At the DFT (PBEsol) level, ilmenite-type ZnSnO3 shows a volume per atom of 11.5 Å³/atom.
According to rev-vdW-DF2, orthorhombic InB2N3 in Fmm2 has a volume per atom of 12.3 Å³/atom.
According to SCAN, MgCl2 in P42/mnm (-1% biaxial strain in the (001) plane) has an electron effective mass m* of 0.38 m0.
At the DFT-LDA level, rhombohedral TaWRh3Cu in R3m shows a volumetric mass density of 14.48 g/cm3, an average nearest-neighbor distance of 2.530 Å, a unit-cell edge length a of 5.061 Å, a cell length c of 11.43 Å and a mean distance d_avg of the 6 nearest atoms from the Rh site of 2.487 Å.
According to DFT (PBEsol), tetragonal NbZrSi2O8 in I-4m2 (+3% biaxial strain in the (110) plane) has a density of electronic states g(E) within roughly 0.4 eV on either side of the Fermi level of 0.268 states/eV per atom and a mean in-plane stress σ∥ (positive = tensile) of 8.673 GPa.
As measured, SnSe2 (P-3m1) has a volume of 25.73 Å³/atom (diffraction). At the r2SCAN+D3(BJ) level, 4H-SnSe2 in P63mc shows a volume per atom of 26.2 Å³/atom.
According to r2SCAN meta-GGA, LiSrLaHf3O9 in P3m1 (remark: doubtful: it includes the strain energy of another functional's geometry) has a formation energy of -3.59 eV/atom.
At the DFT-LDA level, trigonal VSnS4 in P-3m1 shows a magnetic moment per atom of 0.16 Bohr magnetons per atom.